First-principles data

When NbVO4 (Pmma) is calculated with PBE, the bulk modulus K is 115 GPa.
We ran PET-OMAD-S (machine-learned potential) on SnCsClI2 (Pmmm) and found that its bulk modulus K is 17 GPa.
When trimagnesium diantimonide (P-3m1) is calculated with PBEsol, the bulk modulus K is 45 GPa. Experimentally, it has a bulk modulus of 36.4 GPa (resonant ultrasound spectroscopy).
We ran PET-OMat-S (machine-learned potential) on NiPtNb (Imm2) and found that its bulk modulus K is 216 GPa.
When Co6TiMgC2 (P4/mmm) is calculated with MACE-MPA-0 (machine-learned potential), the bulk modulus K is 193 GPa.
We ran MACE-MPA-0 (machine-learned potential) on B20 NiSi (P213) and found that its bulk modulus K is 188 GPa. As measured, NiSi (P213) has a bulk modulus of 161 GPa (powder, diamond anvil cell XRD at room temperature).
When Ni2Pd2GeSi3 (Pm) is calculated with PBEsol, the bulk modulus K is 162 GPa.
When In2CdGeO6 (R3) is calculated with SevenNet-l3i5 (machine-learned potential), the bulk modulus K is 146 GPa.
When Ta2S5 (Pmmn) is calculated with PBE (remark: doubtful: it relaxed to a cell whose proportions differ from the given one's by over 8%), the bulk modulus K is 13 GPa.
We ran LDA on titanium mononitride and found that its bulk modulus K is 321 GPa. Experiment gives it a bulk modulus of 318 GPa (rock-salt).
When marcasite FeS2 (Pnnm) is calculated with PET-OMAD-S (machine-learned potential), the bulk modulus K is 163 GPa. In the lab, it shows a bulk modulus of 146.5 GPa (marcasite, 298 K, DAC XRD compression).
We ran PBEsol on Li2Na2TeSe (R3m) and found that its bulk modulus K is 26 GPa.
When SnTi2PbO6 (P4/mmm) is calculated with MACE-MPA-0+D3(BJ) (machine-learned potential), the bulk modulus K is 193 GPa.
We ran r2SCAN on NaCl-type lanthanum monosulphide and found that its bulk modulus K is 85 GPa. As measured, it has a bulk modulus of 89 GPa (powder, synchrotron X-ray diffraction in a diamond anvil cell).
When Ni6RuIrSi8 (Pm) is calculated with MACE-MPA-0 (machine-learned potential), the bulk modulus K is 167 GPa.
We ran PET-MAD-S 1.6 (machine-learned potential) on HgCd5Se2Te4 (P3m1) and found that its bulk modulus K is 40 GPa.
We ran PET-OMAD-S (machine-learned potential) on ZnPbSeTe (R3m) and found that its bulk modulus K is 54 GPa.
We ran GFN1-xTB (tight binding) on InGa5P4As2 (Cm) and found that its bulk modulus K is 67 GPa.
We ran PBEsol on Ga2Nb (P6/mmm) and found that its bulk modulus K is 145 GPa.
We ran PET-OMat-S (machine-learned potential) on Cd3Mg2S4Te (I-4m2) and found that its bulk modulus K is 49 GPa.
We ran PBE on Ag3LiO2 (R-3m) and found that its bulk modulus K is 66 GPa.
When Ni5CuSb2 (Amm2) is calculated with MACE-MPA-0 (machine-learned potential), the bulk modulus K is 146 GPa.
When InGaCu2O4 (P-3m1) is calculated with PBEsol, the bulk modulus K is 145 GPa.
We ran PET-OMat-S (machine-learned potential) on ordered AlP0.75As0.25 (Amm2) and found that its bulk modulus K is 79 GPa.
We ran PBE on AgAlTe2 (P-3m1) and found that its bulk modulus K is 53 GPa.
We ran PBEsol on rock-salt HfN (Fm-3m) and found that its bulk modulus K is 292 GPa. Measurements on it find a bulk modulus of 306 GPa (rock salt, from single-crystal elastic constants).
When GaPb2SbO6 (P4/mmm) is calculated with LDA, the bulk modulus K is 173 GPa.
When vacancy-ordered double perovskite cesium hexaiodostannate(IV) is calculated with r2SCAN, the bulk modulus K is 10 GPa.
When TiSiC2 (P3m1) is calculated with SevenNet-0 (machine-learned potential), the bulk modulus K is 189 GPa.
When CuCo (P-6m2) is calculated with MACE-MPA-0 (machine-learned potential), the bulk modulus K is 162 GPa.
When wurtzite zinc(II) selenide is calculated with PBEsol (remark: doubtful), the bulk modulus K is 69 GPa. Measurements on ZnSe (F-43m) find a bulk modulus of 64.57 GPa.
We ran PET-OMAD-S (machine-learned potential) on ZrSiC2 (R3m) (remark: doubtful: the cell is unstable against strain in DFT) and found that its bulk modulus K is 160 GPa.